Computed values

PET-OMAD-S (machine-learned potential) run on Cd1 Pb1 S1 Se1 (Pmm2) finished: B0 = 34 GPa
PET-OMat-S (machine-learned potential) run on ordered Hf0.125Ti0.875Si (Cm), uniaxial strain ε = -0.8% along [010] finished: E_strain = 0.563 meV/atom, σ_uniaxial (tensile > 0) = -1.461 GPa
SevenNet-l3i5+D3(BJ) (machine-learned potential) run on Ba2 O9 Sr1 Ti3 (Pmm2), uniaxial strain ε = +1% along [100] finished: E_strain = 0.823 meV/atom, σ_uniaxial (tensile > 0) = 2.070 GPa
PBEsol run on L10 FeNi (P4/mmm) finished: magnetic moment per atom = 1.57 Bohr magnetons per atom; vs measured: FeNi (alloy, Fm-3m): saturation moment per atom = 1.64 μB (magnetic induction)